First-principles data

[Tersoff (force field)] wurtzite GaN (P63mc), +2.4% uniaxial strain along [1-100]: volume per atom = 11.5 Å3/atom [experiment: unstrained GaN (P63mc): volume 11.52 Å³/atom (diffraction)]
[GGA-PBEsol] Sc2CdGa3 (P3m1): bulk resistivity × MFP, basal plane = 16.34 10⁻¹⁶ Ω m², ρ0λ along c = 49.46 10⁻¹⁶ Ω m², isotropic Poisson ratio (VRH) = 0.239, vL (polycrystal) = 5.009 km s⁻¹, transverse elastic wave velocity in the polycrystal = 2.934 km s⁻¹, elastic Debye temperature θD = 368.0 K
[PET-OMAD-S (machine-learned potential)] Zn4SSeTe2 (I-42m): E_f = -0.54 eV per atom
[r²SCAN] HfV2AlIn3 (Fmm2): E_f = -0.03 eV per atom
[HISS] TaRhNi (P63/mmc): lowest zone-centre optic mode frequency (negative when imaginary) = 93.39 cm^-1
[r²SCAN] Ag3BiS4 (I-42m) (remark: without LO-TO splitting): highest optical phonon frequency at Γ = 260 cm^-1
[r²SCAN] VMoC2 (R3m): volume per atom = 9.7 Å3/atom
[WC] InY2AlN4 (I-4): lowest zone-centre optic mode frequency (negative when imaginary) = 145.4 cm^-1